Within GFN1-xTB (tight binding), SiGe (P1) is found to have an atomic volume of 21 Å³ per atom.
Within PBE, TaZrSi4 (F222, No. 22) (under uniaxial strain of +1% in the [001] direction) is found to have an atomic volume of 16 Å³ per atom.
face-centered cubic Pd was studied in PBEsol, where its atomic volume equals 15 Å³ per atom. In experiments on it, the volume is 14.71 Å³/atom (diffraction).
CoBe3NaF9 (Cc, No. 9) was studied in PBE+U, where its atomic volume equals 13 Å³ per atom.
BiSBr (Pmmn, No. 59) was studied in rev-vdW-DF2, where its atomic volume equals 31 Å³ per atom. When BiSBr (Pnma) is measured, the volume is 26.00 Å³/atom (diffraction).
Within PBE, AlGa5P6 (Cm, No. 8) (under uniaxial strain of -1% in the [010] direction) is found to have an atomic volume of 21 Å³ per atom.
ordered Sn0.5Ge0.5Te (R-3m, No. 166) was studied in PBE, where its atomic volume equals 30 Å³ per atom.
Si5C3Ge2 (R3m) (-0.5% biaxial strain in the (0001) plane) was studied in PET-MAD-S 1.6 (machine-learned potential), where its atomic volume equals 14 Å³ per atom.
GaNbO4 (P-4m2) was studied in MACE-MPA-0 (machine-learned potential), where its atomic volume equals 11 Å³ per atom. When GaNbO4 (C2) is measured, the volume is 12.59 Å³/atom (diffraction).
Within PBE, cubic ZrO2 is found to have an atomic volume of 11 Å³ per atom. Experimentally, it has a volume of 10.99 Å³/atom (diffraction).
Within PET-MAD-S 1.6 (machine-learned potential), Mg4Bi2O9 (P-3c1) is found to have an atomic volume of 11 Å³ per atom.
InGaAl2O6 (Cm) was studied in PBEsol, where its atomic volume equals 11 Å³ per atom.
ordered Ge1.5Si1.5N4 (R3, No. 146) (under uniaxial strain of -0.75% in the [0001] direction) was studied in PET-OMAD-S (machine-learned potential), where its atomic volume equals 10 Å³ per atom.
FeLaO3 (Pm-3m, No. 221) (1.5 GPa) was studied in PBEsol, where its atomic volume equals 11 Å³ per atom. Measurements on FeLaO3 (Pnma) at ambient pressure find a volume of 12.11 Å³/atom (diffraction).
Within PET-OMat-S (machine-learned potential), TiCrN (Cmmm) is found to have an atomic volume of 11 Å³ per atom.
Mg6AuAg (P4/mmm) (P4/mmm order with 33% unlike pairs) was studied in MACE-MPA-0 (machine-learned potential), where its atomic volume equals 20 Å³ per atom.
Bi2PbTe4 (I-4m2, No. 119) (3 GPa) was studied in PET-OMAD-S+D3(BJ) (machine-learned potential), where its atomic volume equals 31 Å³ per atom.
SnTi2SrS6 (P4/mmm, No. 123) (4 GPa) was studied in PBEsol, where its atomic volume equals 20 Å³ per atom.
VAlO4 (I-4m2, No. 119) ((100) biaxial strain, ε = -0.5%) was studied in PBE, where its atomic volume equals 10 Å³ per atom.
stishovite (SiO2) (P4_2/mnm, No. 136) was studied in LDA, where its atomic volume equals 8 Å³ per atom. Experimentally, SiO2 (P42/mnm) has a volume of 7.75 Å³/atom (diffraction).
MnCoNi (P3m1) was studied in MACE-MPA-0 (machine-learned potential), where its atomic volume equals 11 Å³ per atom.
Within PBE, L12-ordered Fe3Pt is found to have an atomic volume of 13 Å³ per atom. When it is measured, the volume is 14.49 Å³/atom (diffraction).
Within PBEsol, Ta5Zr2TiSi4 (Cmm2, No. 35) (under uniaxial strain of -3% in the [010] direction) is found to have an atomic volume of 16 Å³ per atom.
CoPd (Pmmn) (+1.5% biaxial strain in the (010) plane) was studied in PBEsol, where its atomic volume equals 13 Å³ per atom.
Within MACE-MPA-0 (machine-learned potential), Zn3Mg4O7 (R3m, No. 160) is found to have an atomic volume of 10 Å³ per atom.
BaGeCO (P3m1, No. 156) was studied in PBEsol, where its atomic volume equals 20 Å³ per atom.
Within CHGNet 0.3.0 (machine-learned potential), Ba2RuNbO6 (P4/mmm) (+3% uniaxial strain along [110]) is found to have an atomic volume of 14 Å³ per atom.
cooperite (PtS) ((100) biaxial strain, ε = +0.5%) was studied in PBEsol, where its atomic volume equals 18 Å³ per atom. In experiments on unstrained PtS (P42/mmc), the volume is 18.36 Å³/atom (diffraction).
Within MACE-MPA-0 (machine-learned potential), Ag2S (Pn-3m, No. 224) is found to have an atomic volume of 27 Å³ per atom. Measurements on Ag2S (P21/c) find a volume of 17.97 Å³/atom (diffraction).
Within PBE+D3(BJ), NbWS3Se (C2/m) (-0.75% biaxial strain in the (100) plane) is found to have an atomic volume of 18 Å³ per atom.
Within SevenNet-0 (machine-learned potential), WLa2O6 (P2_12_12_1, No. 19) is found to have an atomic volume of 15 Å³ per atom. Experiment gives WLa2O6 (Pmn21) a volume of 15.04 Å³/atom (298 K, diffraction).
Within CHGNet 0.3.0 (machine-learned potential), bronze-phase TiO2 (under uniaxial strain of +1.2% in the [001] direction) is found to have an atomic volume of 12 Å³ per atom. When unstrained TiO2 (P42/mnm) is measured, the volume is 10.41 Å³/atom (diffraction).